First-principles data

NaGeI3 (P21/m, no. 11) by PET-OMat-S (machine-learned potential) => E_f -0.78 eV atom⁻¹
Ti2CdSi (P4/mmm) by PBE+rVV10L => DOS within ~0.4 eV of EF 0.770 states/eV per atom
AgIn (P3m1, no. 156) by DFT (PBEsol) (remark: doubtful: the k-mesh, or the interpolation on it, may be too coarse) => DOS within ~0.2 eV of EF 0.331 states/eV per atom
Mn5Si3-type Nb5Si3, biaxially strained by -3% in the (11-20) plane by PET-MAD-S 1.6 (machine-learned potential) => cell volume per atom 15.6 Å3/atom [measured: unstrained Nb5Si3 (I4/mcm): volume = 15.91 Å³/atom (diffraction)]
Sn3MgO4, 2D slab by DFT (PBEsol) => mean nearest-neighbour distance 2.090 Å, thickness excluding van der Waals radii 2.368 Å, maximum first-shell Sn–neighbour separation r_max 2.244 Å
CaLa2TiO6 (P21/c, no. 14), -1.5% uniaxial deformation along [010] by DFT (PBEsol) => unit cell dimension a 5.673 Å, unit cell dimension b 5.765 Å, lattice parameter c 9.863 Å, mass per unit volume 5.774 g/cm^3, mean nearest-neighbour distance 2.076 Å, minimum first-shell distance around La 2.361 Å
MoN (P63/mmc, no. 194) by DFT (r2SCAN) => DOS within ~0.2 eV of EF 0.368 states/eV per atom
Pb3SSe2 (P-3m1) by MACE-MPA-0 (machine-learned potential) (remark: without LO-TO splitting) => ω_max(Γ) 225 cm^-1
ordered NiGe0.5Si0.5 (P21/m, no. 11), biaxially strained by +2% in the (001) plane by DFT (PBEsol) (remark: doubtful) => energy relative to the unstrained structure 8.305 meV/atom
Zr3CN2 (Immm) by MACE-MPA-0 (machine-learned potential) => cell volume per atom 12.5 Å3/atom
Be2RuPt (P4/mmm, no. 123), at 4 GPa by DFT (PBEsol) => unit cell dimension a 2.758 Å, lattice parameter c 5.588 Å, mass per unit volume 12.28 g/cm^3, mean nearest-neighbour distance 2.385 Å, minimum first-shell distance around Ru 2.371 Å, maximum first-shell Ru–neighbour separation r_max 2.371 Å
ordered Hg0.75Zn0.25 (Pm-3m, no. 221) by PW91 => cell volume per atom 24.0 Å3/atom
Sn2CO2 (I-4m2, no. 119) by r²SCANh => calculated minimum direct band gap 1.191 eV
SiGeO4 (P21/c), +2.25% biaxial strain in the (001) plane, other dimensions held by DFT (r2SCAN) => calculated band gap Eg 3.34 eV
ordered PbZr0.5Ti0.5O3 (Pmm2, no. 25) by DFT (r2SCAN) (remark: doubtful: it includes the strain energy of another functional's geometry) => E_f -2.66 eV atom⁻¹
SnGeSi4 (P3m1, no. 156), +1.5% axial strain along [1-100] at fixed cross-section by hybrid DFT (HSE06) => calculated minimum direct band gap 0.722 eV